{"formula": "cubic Mg₄Se₃O", "sg": "P4̄3m", "case": "at the lattice parameters of Mg₄Te₃O", "xc": "MACE-MPA-0 (machine-learned potential)", "remark": "without LO-TO splitting", "highest zone-center phonon [cm⁻¹]": 283}
{"formula": "trigonal HgZn₇Se₈", "sg": "P3m1", "xc": "hybrid DFT (HSE06)", "theoretical smallest direct gap [eV]": 1.352}
{"formula": "BaPdCuGa", "sg": "R3m", "xc": "rev-vdW-DF2", "volume [Å³ per atom]": 23.7}
{"formula": "cubic TiPdNiIn", "sg": "F4̄3m", "xc": "DFT-PBEsol", "density of states within about 0.2 eV of the Fermi level [states/eV per atom]": 0.857, "mean Fermi velocity [10⁵ m/s]": 2.996, "shear modulus (Hill average) [GPa]": 34.49, "Young's modulus (Hill average) [GPa]": 96.68, "elastic constant C11 [GPa]": 181.7, "elastic constant C12 [GPa]": 154.4}
{"formula": "monoclinic PNO₂F₆", "sg": "C2/m", "case": "P = 3 GPa", "xc": "HISS", "theoretical band gap [eV]": 7.15}
{"formula": "monoclinic Ge₂MnTe₄", "sg": "C2/m", "xc": "hybrid DFT (HSE06)", "formation energy [eV per atom]": -0.15}
{"formula": "rhombohedral MgHgS₂", "sg": "R3m", "xc": "hybrid DFT (HSE06)", "theoretical band gap [eV]": 1.59}
{"formula": "monoclinic Ba₂Pd₂Ag", "sg": "C2/m", "xc": "r2SCAN+rVV10", "density of states within about 0.4 eV of the Fermi level [states/eV per atom]": 0.455}
{"formula": "triclinic CdAl₂SeTe₃", "sg": "P1", "case": "+1.5% axial strain in the [010] direction", "xc": "DFT-PBEsol", "lowest optical phonon at the zone centre (negative if imaginary) [cm⁻¹]": 51.39, "mean electronic relative permittivity": 7.959, "long-wavelength refractive index (mean over directions)": 2.821}
{"formula": "tetragonal VWO₅", "sg": "P4/n", "xc": "r2SCAN+D3(BJ)-ATM", "volume [Å³ per atom]": 13.2}
{"formula": "YHSeS", "sg": "Pm", "xc": "r2SCAN+rVV10", "formation energy [eV per atom]": -1.48}
{"formula": "hexagonal ScZrZn₄Ga₂", "sg": "P6̄m2", "xc": "DFT-PBEsol", "volume [Å³ per atom]": 16.3}
{"formula": "1T-HfS₂", "sg": "P3̄m1", "case": "+3.6% axial strain in the [11̄00] direction", "xc": "rev-vdW-DF2", "lowest optical phonon at the zone centre (negative if imaginary) [cm⁻¹]": 136.1, "mean lattice thermal conductivity at 300 K [W/(m K)]": 10.49, "lattice thermal conductivity across the c axis at 300 K [W/(m K)]": 14.23, "lattice thermal conductivity along the c axis at 300 K [W/(m K)]": 3.021, "mean lattice thermal conductivity at 300 K with a single isotope of each element [W/(m K)]": 10.55}
{"formula": "tetragonal CuHgAl₄", "sg": "P4/mmm", "xc": "hybrid DFT (HSE06)", "volume [Å³ per atom]": 18.0}
{"formula": "Hf3Se2", "sg": "I4/mmm", "xc": "r2SCAN+D3(BJ)", "density [g/cm³]": 10.96, "mean distance to the nearest neighbour [Å]": 2.737, "lattice constant a [Å]": 3.536, "lattice constant c [Å]": 16.81, "mean distance from the Se site to its 5 nearest neighbours [Å]": 2.737}
{"formula": "tetragonal LuRh₂PtB", "sg": "P4/mmm", "xc": "PBEsol+SOC", "theoretical band gap [eV]": 0.00}
{"formula": "monoclinic MgCu₂SnSeTe₃", "sg": "Cm", "xc": "DFT (r2SCAN)", "remark": "doubtful", "electron effective mass [electron masses]": 0.07}
{"formula": "trigonal LiNi₂Au₉", "sg": "P3̄m1", "xc": "hybrid DFT (HSE06)", "formation energy [eV per atom]": -0.03}
{"formula": "tetragonal MnFe₂Co₃", "sg": "P4/mmm", "xc": "hybrid DFT (HSE06)", "density of states within about 0.2 eV of the Fermi level [states/eV per atom]": 0.223, "spin polarisation near the Fermi level [%]": -11.55, "largest spin moment on one atom [μB]": 3.678}
{"formula": "tetragonal ZrTiPt", "sg": "P4/nmm", "xc": "MS1", "volume [Å³ per atom]": 17.9}
{"formula": "orthorhombic Ca₂Mg₂AsSe₂Cl", "sg": "Imm2", "xc": "PET-OMAD-S (machine-learned potential)", "bulk modulus [GPa]": 47}
{"formula": "monoclinic TaAu₅", "sg": "C2/m", "case": "P = 9 GPa", "xc": "DFT-PBEsol", "remark": "without LO-TO splitting", "highest zone-center phonon [cm⁻¹]": 178}
{"formula": "trigonal InGa₂Al₃Sb₆", "sg": "P3m1", "case": "+1% isotropic strain within the (112̄0) plane", "xc": "hybrid DFT (HSE06)", "theoretical smallest direct gap [eV]": 0.644, "energy relative to the unstrained cell [meV/atom]": 2.114, "mean in-plane stress, positive in tension [GPa]": 1.112}
{"formula": "tetragonal MgZrNi₂", "sg": "P4/mmm", "xc": "DFT (r2SCAN)", "lowest optical phonon at the zone centre (negative if imaginary) [cm⁻¹]": 140.7, "resistivity from phonons at 300 K (in the basal plane) [μΩ cm]": 17.86, "resistivity from phonons at 300 K (along c) [μΩ cm]": 18.43, "electron-phonon coupling constant λ": 0.474, "electrons' mean free path at 300 K [nm]": 5.822}
{"formula": "rhombohedral In₂Ga₃AsBi₄", "sg": "R3m", "xc": "vdW-DF2", "formation energy [eV per atom]": -0.04}
{"formula": "orthorhombic Na₂ZnSiS₂Se₂", "sg": "Fmm2", "case": "+2.4% isotropic strain within the (010) plane", "xc": "PET-OMAD-S (machine-learned potential)", "volume [Å³ per atom]": 24.9}
{"formula": "tetragonal Mg₄HgO₅", "sg": "I4/m", "xc": "WC", "theoretical band gap [eV]": 0.97}
{"formula": "cubic perovskite BaMoO₃", "xc": "PBEsol+DMFT", "largest lasting moment of a d shell in the paramagnet [μB]": 0.572, "largest instantaneous moment of a d shell [μB]": 1.800, "mass enhancement of the quasiparticles": 1.587}
{"formula": "Mo2SiGe", "sg": "Cmmm", "xc": "DFT (LDA)", "formation energy [eV per atom]": 0.02}
{"formula": "rhombohedral AgCNS", "sg": "R3m", "case": "+1.5% axial strain in the [11̄00] direction", "measured": "unstrained AgCNS (C2/c): volume = 17.71 Å³/atom (diffraction)", "xc": "DFT (LDA)", "volume [Å³ per atom]": 20.5}
{"formula": "tetragonal ZrCuIn₂", "sg": "P4/mmm", "xc": "DFT-PBEsol", "theoretical band gap [eV]": 0.00}
{"formula": "AlP", "sg": "P42/mnm", "case": "+3% uniaxial strain along [001], other dimensions held", "xc": "DFT-PBEsol", "energy relative to the unstrained cell [meV/atom]": 9.119, "uniaxial stress, positive in tension [GPa]": 4.500}